Computed values

With AFQMC on cohesion (with the RPA's size correction), we obtain for FeSi-type osmium monosilicide an atomisation energy per atom calculated with AFQMC of 7.13 eV/atom and a relative correlation contribution to the cohesive energy of 62 %.
Calculations on B2CoFe2 [P4/mbm, no. 127] with DFT (r2SCAN) yield a largest atomic magnetic moment of 2.36 μ_B, a volume magnetization μ0M of 1.68 T, an absolute value of the spin polarization at EF of 45 % and an energy change from FM to the most stable non-FM ordering of 116 meV per magnetic atom.
Calculations on CuCrS2 (copper chromium disulfide) [R3m, no. 160] (transition: Néel) with r2SCAN fit to orders, Monte Carlo yield a Néel temperature from energy mapping of 56 K. When it is measured, the Néel temperature is 37.5 K (for Cr, of the Cr moments, by magnetic susceptibility, on a powder).
Calculations on TiNiAs [Pnma] with derived from the RPA on formation and cohesion (on r2SCAN's orbitals) yield a heat released on formation per unit weight in the random phase approximation of 1.256 kJ/g.
With r2SCAN+U, we obtain for Mg3MnO4 [I4/mmm, no. 139] a magnetization M of 0.00 μB per atom.
Calculations on AlSb2S4Br [C2/m] with hybrid DFT (HSE06) yield a theoretical smallest direct band-gap energy Eg,dir of 2.05 eV.
Calculations on AlCsK2O3 [C2/m, no. 12] with hybrid DFT (HSE06) yield a theoretical smallest direct band-gap energy Eg,dir of 4.51 eV.
With DFT (r2SCAN), we obtain for the (0001) surface plane of CuIn2Mn2Pd3 [R3m, no. 160] a surface energy σ of 1.36 J/m^2.
Calculations on F6SnTi [Fm-3m, no. 225] with DFT (r2SCAN) yield a magnetization M of 0.00 μB per atom.
With DFT (r2SCAN), we obtain for the (100) surface plane of Ag8Rh [I4/mmm, no. 139] a WF of 4.27 eV.
With r2SCAN+rVV10, we obtain for Ca2GaPS5 [Pnma, no. 62] (nonmagnetic calculation) a B0 of 37 GPa.
Calculations on Fe13Ge2 [P-1, no. 2] with DFT-PBEsol yield a shear modulus of 88 GPa and an E-modulus of 231 GPa.
Calculations on brunogeierite (iron orthogermanate) (start: HSE06) with spin-polarised G0W0 from HSE06 (with r2SCAN+U's spin-orbit coupling added) yield a G0W0(HSE06) quasiparticle gap including SOC of 2.55 eV, a conduction band edge spin splitting (HSE06+G0W0 with SOC) of 0.00 eV and an E(lowest empty d) − E_CBM (G₀W₀/HSE06 + SOC) of 1.33 eV.
Calculations on In2Sc3Te6 [C2/m, no. 12] with DFT (r2SCAN) yield a magnetization M of 0.00 μB per atom.
With DFT (r2SCAN), we obtain for CsLiO2Zn [I-4m2, no. 119] a magnetization M of 0.00 μB per atom.
Calculations on delta-Al3FeSi2 [Pbcn, no. 60] with r2SCAN+DMFT at 600 K with a fixed double counting, paramagnetic yield a DMFT bandgap Eg in the PM phase of 0.0 eV, a DMFT mass enhancement of 1.08, a Sommerfeld parameter γ per f.u. in dynamical mean-field theory (DMFT) of 4.2 mJ/(mol K²), a max. local √⟨m_z²⟩ (DMFT) of 1.56 μ_B and a largest long-lived local moment along one axis in paramagnetic DMFT of 0.09 μ_B.
Calculations on Re2Be [I4/mcm] with DFT (r2SCAN) yield a volumetric mass density of 17.53 g/cm³, a formation energy with respect to competing phases of -94 meV/atom, an E_coh of 6.49 eV/atom and an electronic density of states at the Fermi level N(EF) of 0.43 per eV per atom.
With the RPA on formation and cohesion (on r2SCAN's orbitals), we obtain for N3ZnZr6 [P21/m, no. 11] an atomisation energy per atom within the random phase approximation (RPA) of 6.27 eV/atom.
With DFT (r2SCAN), we obtain for the (100) surface plane of NaCl-type scandium antimonide a surface energy σ of 0.59 J/m^2.
With r2SCAN+rVV10, we obtain for HfMoP [P-62m, no. 189] a B0 of 220 GPa.
Calculations on the (111) surface plane of As7BiGa8 [F-43m, no. 216] with DFT (r2SCAN) (remark: may be polar) yield a surface energy σ of 0.89 J/m^2.
Calculations on the (112) surface plane of scheelite-type silver pertechnetate with DFT (r2SCAN) yield a surface energy σ of 0.24 J/m^2.
With derived from G0W0 from HSE06, we obtain for Ga2GeS [I-42d, no. 122] a G0W0 correction to the HSE06 band gap of 0.22 eV.
With DFT (r2SCAN), we obtain for the (213) surface of FePt2Be [I4/mmm] a surface energy σ of 1.91 J/m^2.